We ran DFT-HSE06 on KCaBi in F-43m and found that its calculated Eg^dir is 1.57 eV.
We ran DFT-r2SCAN on LiCrSe2 in P-3m1 and found that its mass per unit volume is 4.88 g cm⁻³, its formation energy with respect to competing phases is -61 meV/atom and its cohesive energy is 3.65 eV/atom.
When BaMgI4 in I-42m is calculated with r2SCAN+rVV10, the E_f is -1.58 eV/atom.
We ran r2SCAN+rVV10 with independent particles and HSE06's gap, at 589 nm on BaAl2Se4 in I422 (gap: HSE06, wavelength: 589, thickness: 500) and found that its refractive index at 589 nm (for photon energies below the direct gap) is 2.31 and its birefringence Δn at 589 nm for a photon energy below the direct gap is 0.082.
When MnO(OH) in Pc is calculated with a test of r2SCAN's magnetic order (no splitting calculated), the average altermagnetic spin splitting (HSE06) is 0.000 eV.
We ran DFT-r2SCAN on TmPt3Ag2 in R3m (remark: 4f levels left out) and found that its calculated band gap Eg is 0.00 eV.
When Cr2TeSeBr in Pnma is calculated with DFT-r2SCAN, the E_f is -0.71 eV/atom.
We ran DFT-r2SCAN on LaTiOsO6 in P42/m and found that its net magnetization is 0.00 Bohr magnetons per atom.
We ran DFT-r2SCAN on CsRuSiO5 in P4/nmm and found that its mass per unit volume is 3.70 g cm⁻³ and its cohesive energy is 5.11 eV/atom.
When KNi5AlAs2 in P4/mmm is calculated with DFT-r2SCAN, the net magnetization is 0.00 Bohr magnetons per atom.
We ran r2SCAN+U on Mg3Cr2Tc3O12 in R3 and found that its maximum magnetic moment on an individual atom is 2.43 μB, its magnetisation μ0M is 0.00 T and its ferromagnetic stabilization energy relative to the lowest competing magnetic order is -89 meV per magnetic atom.
When Y2RuRh in Fm-3m is calculated with DFT-r2SCAN, the K0 is 119 GPa.
We ran an optimally tuned hybrid with spin-orbit coupling on NaPbF3 in Cmcm and found that its calculated band gap Eg is 6.57 eV.
We ran DFT-PBE on Ti4Mo2Al3 in P-31m and found that its calculated band gap Eg is 0.00 eV.
We ran r2SCAN+rVV10 on TlSe-type In0.5Ga0.5Te (remark: the crystal is unstable) and found that its reaction energy for loss of solid Te is 0.52 eV per Te atom.
We ran DFT-HSE06 on Cr2TeO6 in P42/mnm and found that its spin-alignment-induced bandgap narrowing in HSE06 is 0.41 eV and its FM-state bandgap (HSE06) is 3.08 eV.
When BaBiO2Cl in Cmmm is calculated with r2SCAN+rVV10, the net magnetization is 0.00 Bohr magnetons per atom.
When RbCu2TaSe4 in Ama2 is calculated with DFT-PBE, the mass per unit volume is 5.23 g cm⁻³, the formation energy with respect to competing phases is -10 meV/atom and the cohesive energy is 4.06 eV/atom.
We ran DFT-r2SCAN on Cs2NSe6 in P-1 and found that its E_f is -0.55 eV/atom.
When Sc2Hf5O13 in P1 is calculated with DFT-PBE, the mass per unit volume is 7.21 g cm⁻³, the formation energy with respect to competing phases is 53 meV/atom and the cohesive energy is 7.48 eV/atom.
When Mg3In2Si3O12 in Ia-3d is calculated with DFT-HSE06, the E_f is -2.50 eV/atom.
We ran DFT-HSE06 on natisite-type Li2TiGeO5 and found that its calculated band gap Eg is 5.61 eV.
When Co3Rh3Ga2B in P-62m is calculated with DFT-r2SCAN, the E_f is -0.27 eV/atom.
When RbAgBr3 in C2/m is calculated with r2SCAN+rVV10, the net magnetization is 0.00 Bohr magnetons per atom.
We ran DFT-r2SCAN on K2LiScH6 in Fm-3m (without spin polarization) and found that its mean atomic volume is 13.9 Å³/atom.
We ran DFT-r2SCAN on NiAuAs2 in P-3m1 (without spin polarization) and found that its mass per unit volume is 9.89 g cm⁻³, its cohesive energy is 3.54 eV/atom and its N(EF) is 0.38 per eV per atom.
When CsCdI3 in Pnma is calculated with r2SCAN+rVV10, the mean atomic volume is 40.9 Å³/atom.
When MnPt5P in P4/mmm is calculated with DFT-r2SCAN, the maximum magnetic moment on an individual atom is 4.20 μB, the magnetisation μ0M is 0.52 T, the absolute DOS spin polarization at EF is 19 % and the ferromagnetic stabilization energy relative to the lowest competing magnetic order is 8 meV per magnetic atom. As measured, it has an ordered moment of 3.051 μB (for Mn, 9 K, powder neutron diffraction) and a saturation moment per atom of 0.6414 μB (layered tetragonal, single crystal, in a saturating field, 2 K, magnetisation).
We ran r2SCAN+U on NiReF6 in Fm-3m and found that its E_f is -2.29 eV/atom.
We ran DFT-r2SCAN on orthorhombic CsAgCl2 and found that its clamped-ion permittivity ε∞ computed with the r2SCAN functional is 3.10.
We ran r2SCAN+rVV10 on TlCuF3 in I4/mcm and found that its net magnetization is 0.00 Bohr magnetons per atom.
We ran r2SCAN+rVV10 on CuNiS6 in P2/m and found that its maximum magnetic moment on an individual atom is 0.75 μB, its magnetisation μ0M is 0.06 T, its absolute DOS spin polarization at EF is 16 % and its ferromagnetic stabilization energy relative to the lowest competing magnetic order is 5 meV per magnetic atom.